First-principles data

crystal  symmetry  case  functional  result  observed
half-Heusler BiPdY  F$\bar{4}$3m  -  DFT (PBE)  density 8.812 g/cm3; mean nearest-neighbour (NN) spacing 2.914 Å; lattice parameter a 6.730 Å; mean bond length between the Y site and its 4 nearest neighbours 2.914 Å  a = 6.638 Å (half-Heusler C1b, powder XRD)
ordered Nb$_{0.25}$Ta$_{0.75}$O$_2$  C2/m  -  DFT (PBEsol)  density 9.050 g/cm3; mean nearest-neighbour (NN) spacing 2.010 Å; lattice parameter a 9.883 Å; unit cell dimension b 5.739 Å; c-axis length 4.942 Å; ∠(a, c) of the conventional cell 90.02 degrees  -
HfMoTi2O8  P2  -  DFT (PBE)  density 5.460 g/cm3; mean nearest-neighbour (NN) spacing 1.967 Å; lattice parameter a 5.497 Å; unit cell dimension b 5.503 Å; c-axis length 5.700 Å; ∠(a, c) of the conventional cell 118.5 degrees  -
Al$_8$P$_2$N$_3$Sb$_3$  P3m1  -  DFT (r2SCAN)  density 3.887 g/cm3; mean nearest-neighbour (NN) spacing 2.230 Å; lattice parameter a 3.526 Å; c-axis length 27.18 Å; mean bond length between the N site and its 4 nearest neighbours 2.022 Å  -
Ge2BiGaTe5  P3m1  -  rev-vdW-DF2  density 6.732 g/cm3; mean nearest-neighbour (NN) spacing 2.943 Å; lattice parameter a 4.230 Å; c-axis length 16.90 Å; mean bond length between the Bi site and its 6 nearest neighbours 3.162 Å  -
NiAuSn8  C222  -  DFT (PBEsol)  density 8.520 g/cm3; mean nearest-neighbour (NN) spacing 2.712 Å; lattice parameter a 6.401 Å; unit cell dimension b 11.42 Å; c-axis length 6.427 Å; mean bond length between the Ni site and its 8 nearest neighbours 2.697 Å  -
sphalerite ZnSe  -  biaxially strained by +2% in the (001) plane  DFT (PBEsol)  density 5.271 g/cm3; mean nearest-neighbour (NN) spacing 2.455 Å; min. Zn–1NN distance 2.455 Å; d$_{max}$ from Zn to its first coordination shell 2.455 Å; lattice strain perpendicular to the (001) planes -2.435 %  unstrained ZnSe (zincblende, F-43m): density = 5.262 g/cm³
FeNi  Pm$\bar{3}$m  -  DFT (PBEsol)  density 8.625 g/cm3; mean nearest-neighbour (NN) spacing 2.429 Å; lattice parameter a 2.804 Å; mean bond length between the Ni site and its 8 nearest neighbours 2.429 Å  FeNi (tetrataenite, P4/mmm): density = 8.275 g/cm³ (calculated from cell)
Sn$_4$Ni$_3$Pd  Pm  -  DFT (PBEsol)  density 9.242 g/cm3; mean nearest-neighbour (NN) spacing 2.551 Å; lattice parameter a 5.864 Å; unit cell dimension b 3.840 Å; c-axis length 6.044 Å; ∠(a, c) of the conventional cell 90.01 degrees  -
Mg$_4$Pd  Ccce  -  DFT (r2SCAN)  density 3.106 g/cm3; mean nearest-neighbour (NN) spacing 2.631 Å; lattice parameter a 6.200 Å; unit cell dimension b 11.36 Å; c-axis length 6.185 Å; mean bond length between the Mg site and its 2 nearest neighbours 2.676 Å  -
AlAuSeTe  R3m  -  DFT (PBEsol)  density 6.584 g/cm3; mean nearest-neighbour (NN) spacing 2.481 Å; lattice parameter a 4.311 Å; c-axis length 20.23 Å; Al-site bond distance averaged over the first neighbor shell 2.345 Å  -
TiS$_2$  P$\bar{3}$m1  -  PBE+D3(BJ)  density 3.457 g/cm3; mean nearest-neighbour (NN) spacing 2.410 Å; lattice parameter a 3.360 Å; c-axis length 5.501 Å; shortest Ti–X distance (X any atom) 2.410 Å  density = 3.22 g/cm³ (293 K), a = 3.411 Å (powder X-ray diffraction)
WPdS$_2$Se$_2$  P2/m  -  rev-vdW-DF2  density 7.011 g/cm3; mean nearest-neighbour (NN) spacing 2.458 Å; lattice parameter a 5.669 Å; unit cell dimension b 3.342 Å; c-axis length 6.405 Å; ∠(a, c) of the conventional cell 90.78 degrees  -
Cu$_2$Ir  P$\bar{3}$m1  -  DFT (PBE)  density 13.51 g/cm3; mean nearest-neighbour (NN) spacing 2.586 Å; lattice parameter a 2.663 Å; c-axis length 6.387 Å; mean bond length between the Ir site and its 12 nearest neighbours 2.665 Å  -
Al$_4$Ni$_3$Cu  P4/mmm  -  DFT (PBEsol)  density 6.010 g/cm3; mean nearest-neighbour (NN) spacing 2.482 Å; lattice parameter a 2.876 Å; c-axis length 11.61 Å; mean bond length between the Cu site and its 14 nearest neighbours 2.702 Å  -
Ga$_2$B$_2$N$_3$P  Pmm2  -  rev-vdW-DF2  density 3.569 g/cm3; mean nearest-neighbour (NN) spacing 1.710 Å; lattice parameter a 3.055 Å; c-axis length 5.339 Å; mean bond length between the Ga site and its 3 nearest neighbours 1.772 Å  -